First-principles data

LDA run on C2 Mo3 N4 Ti3 (P3m1, No. 156) finished: mean density of states in a window of roughly ±0.4 eV centred on EF = 0.416 states/eV per atom
PBEsol run on Hf1 N6 Nb2 V3 (P3m1, No. 156) finished: mean density of states in a window of roughly ±0.4 eV centred on EF = 0.393 states/eV per atom
revPBE run on orthorhombic MnAl₆ finished: mean density of states in a window of roughly ±0.4 eV centred on EF = 0.329 states/eV per atom
PBE run on Co1 Ir1 Ru1 (P3m1, No. 156), +2% [11-20] uniaxial strain finished: mean density of states in a window of roughly ±0.4 eV centred on EF = 1.210 states/eV per atom, maximum local spin moment = 1.399 Bohr magnetons
PBEsol run on L10 PtFe (P4/mmm) finished: mean density of states in a window of roughly ±0.4 eV centred on EF = 1.147 states/eV per atom, maximum local spin moment = 2.946 Bohr magnetons [expt.: ordered moment 2.8 μB (for Fe, by neutron diffraction, on a bulk sample)]
WC run on Ca1 Cu1 Mg1 S3 (P-62m, No. 189) (remark: doubtful) finished: mean density of states in a window of roughly ±0.4 eV centred on EF = 0.505 states/eV per atom
LDA run on Hg4Cr2As3I3 (Pm), +0.75% biaxial strain in the (100) plane finished: mean density of states in a window of roughly ±0.4 eV centred on EF = 0.240 states/eV per atom, spin polarization near EF = 70.45 %, maximum local spin moment = 4.250 Bohr magnetons
optB88-vdW run on Mo2 Nb1 Se8 W1 (P3m1, No. 156), -3% isotropic strain within the (0001) plane finished: mean density of states in a window of roughly ±0.4 eV centred on EF = 0.252 states/eV per atom